Calculated properties

[MACE-MPA-0 (machine-learned potential)] In2GaP3 (space group Imm2, no. 44), uniaxially strained by +0.75% along [100]: average volume per atom = 24.8 Å3/atom
[GGA-PBEsol] Mn3GaN (manganese gallium nitride) (space group P4/mmm, no. 123), (001) in-plane biaxial strain of -1.5% (remark: not the ground state): average volume per atom = 10.2 Å3/atom; vs observed: unstrained Mn3GaN (Pm-3m): volume = 11.85 Å³/atom (diffraction)
[PET-OMAD-S (machine-learned potential)] GeCSi2O8 (space group P3, no. 143): average volume per atom = 13.7 Å3/atom
[MS2] cubic inverse perovskite Ca3GeO: average volume per atom = 21.0 Å3/atom; vs observed: volume = 21.14 Å³/atom (diffraction)
[GGA-PBEsol] SrBi2Ta2O9 (space group I4/mmm), -3% biaxial strain in the (001) plane: average volume per atom = 13.0 Å3/atom; vs observed: unstrained SrBi2Ta2O9 (I4/mmm): volume = 13.85 Å³/atom (diffraction)
[MACE-MPA-0 (machine-learned potential)] BaFe2PbO6 (space group P4/mmm, no. 123), (001) in-plane biaxial strain of -1.6%: average volume per atom = 12.6 Å3/atom
[GGA-PBE] LaYAl2O6 (space group R32, no. 155), (10-10) in-plane biaxial strain of +1.5%: average volume per atom = 11.0 Å3/atom
[PET-OMat-S (machine-learned potential)] PtNi3Ge2Si2 (space group Pm, no. 6): average volume per atom = 13.7 Å3/atom
[GGA-PBEsol] TiBi2AlO6 (space group R3, no. 146): average volume per atom = 11.6 Å3/atom
[GGA-PBE] TaN (tantalum(III) nitride) (space group P6_3/mmc, no. 194): average volume per atom = 10.9 Å3/atom; vs observed: volume = 9.89 Å³/atom (diffraction)
[PET-MAD-S 1.6 (machine-learned potential)] SnSi3CGe3 (space group Cm, no. 8), uniaxially strained by +1.2% along [001]: average volume per atom = 19.8 Å3/atom
[MACE-MPA-0 (machine-learned potential)] CoNiF4 (space group Cmmm), +1.2% biaxial strain in the (001) plane: average volume per atom = 12.1 Å3/atom
[GGA-PBE] Ag2In2IClBr2 (space group P4mm, no. 99): average volume per atom = 37.3 Å3/atom
[PBE+D3(BJ)] Hf3S4Se2 (space group P-3m1), P-3m1 order with 17% unlike pairs: average volume per atom = 22.4 Å3/atom
[MACE-MPA-0 (machine-learned potential)] IrCoAl4 (space group Cmmm), +0.75% uniaxial strain along [100]: average volume per atom = 16.1 Å3/atom
[PET-OMat-S (machine-learned potential)] HfTi3Ge4Si4 (space group C2, no. 5): average volume per atom = 15.7 Å3/atom